Calculated properties

compound  space group  system  method  remark  result  measured
Mg3Cu5O8  Pm  -  PBEsol  -  mean distance between the copper site and the 4 closest atoms 1.943 Å  -
C15 Mo$_2$Zr  -  -  r2SCAN  -  softest optical mode frequency at q = 0 (negative if unstable) 171.3 cm-1  -
BeCsF$_6$Ni  Imma  -  PBE+U  -  E$_{form}$ -2.67 eV/atom  -
CNNbV  P4/mmm  under biaxial strain of -2.4% in the (001) plane  PET-OMAD-S (machine-learned potential)  -  average volume per atom 9.4 Å³/atom  -
gold(I) sulfate  Fddd  -  PBE+D3  -  electron effective mass 0.79 m0  -
MgPb$_2$S$_6$Zn$_3$  P4/mmm  in the MgPb$_2$Sn$_3$S$_6$ lattice  PBE  -  average nearest-neighbor distance ⟨d$_{NN}$⟩ 2.479 Å; mean distance between the zinc site and the 6 closest atoms 2.891 Å  -
AlB3N4  Pmm2  at 2 GPa  PBE0@PBE  -  theoretical min. direct gap 4.744 eV  -
cubic perovskite barium titanate  -  under biaxial strain of -0.8% in the (001) plane  PBE  -  ρ$_{calc}$ 5.979 g/cm³; average nearest-neighbor distance ⟨d$_{NN}$⟩ 2.170 Å; shortest bond length from O to its first coordination sphere 1.999 Å; longest O bond length in the first coordination shell 2.027 Å; ε$_{zz}$ (z normal to the (001) plane) 0.598 %  unstrained BaTiO3 (cubic perovskite, Pm-3m): density 6 g/cm³ (approximate)
In4YSc3N8  P3m1  -3% biaxial strain in the (11-20) plane, other dimensions held  LAK  -  theoretical energy gap 1.52 eV  -
BaNb$_2$O$_9$V$_2$  Cmc2$_1$  -  PBE+U  -  average volume per atom 15.7 Å³/atom  -
Hf$_2$O$_7$Sb$_2$  Fd$\bar{3}$m  -  SevenNet-0 (machine-learned potential)  -  aggregate compressional wave velocity V$_P$ 5.657 km/s; shear sound speed (polycrystalline) 2.966 km/s; Θ$_D$ (elastic) 413.7 K  -
ordered In$_{0.5}$Ga$_{0.5}$As  Cm  biaxially strained by -3% in the (001) plane, cell otherwise fixed  PBEsol  doubtful: the gap is so narrow that the bands may be crossed or inverted  theoretical energy gap 0.03 eV  In0.5Ga0.5As (alloy, F-43m): band gap 0.72 eV (polycrystal, 300 K, direct, n = 5e16 to 2.5e18 cm-3, photoconductivity)
Li2TaNbO6  R-3  +0.8% biaxial strain in the (0001) plane  PBEsol  -  hole effective mass (harmonic mean over directions) 1.716 m0; E(ε) − E(0) 0.838 meV atom⁻¹; average in-plane stress (tensile positive) 1.935 GPa  -
NaS$_2$V  C2/m  -  PBEsol  -  density of states N(E) averaged over approximately E$_F$ ± 0.4 eV 0.668 states/eV per atom; largest on-site spin moment 1.508 μB  -
Cl$_6$LiLuRb$_2$  R$\bar{3}$m  -  r2SCAN+rVV10  -  hole effective mass (harmonic mean over directions) 1.676 m0  -
In₂GaAlN₄  P2₁  [100]–[010] shear strain: +4.5%  GFN1-xTB (tight binding)  -  softest optical mode frequency at q = 0 (negative if unstable) 69.04 cm-1  -
LaYTe6  Amm2  +1.6% biaxial strain in the (001) plane  PBE+D3(BJ)  -  average volume per atom 30.5 Å³/atom  -
CdSb  Pbca  -  LDA  -  average volume per atom 27.6 Å³/atom  volume 28.46 Å³/atom (diffraction)
PdW$_6$Zn  P4/mmm  -1.6% axial strain in the [110] direction  PBE  -  theoretical energy gap 0.00 eV  -
Mn$_2$P$_3$Tl  P$\bar{6}$m2  at 9 gigapascals  PBE  -  density of states N(E) averaged over approximately E$_F$ ± 0.2 eV 0.666 states/eV per atom; electron spin polarization in an energy window around E$_F$ 50.85 %; largest on-site spin moment 0.989 μB  -
Na₃Ag₃CoO₄  P6₃mc  -  PBE+U  -  lattice parameter a 7.711 Å; cell parameter along the c axis 6.122 Å  -
half-Heusler NiSbSc  -  -  r2SCAN  -  softest optical mode frequency at q = 0 (negative if unstable) 199.2 cm-1  -
Al$_3$Ga$_3$In$_2$N$_8$  Pm  -  PBE  -  hole effective mass (harmonic mean over directions) 0.580 m0  -
AlScTa2O8  P2  -  SevenNet-l3i5 (machine-learned potential)  -  average volume per atom 11.2 Å³/atom  -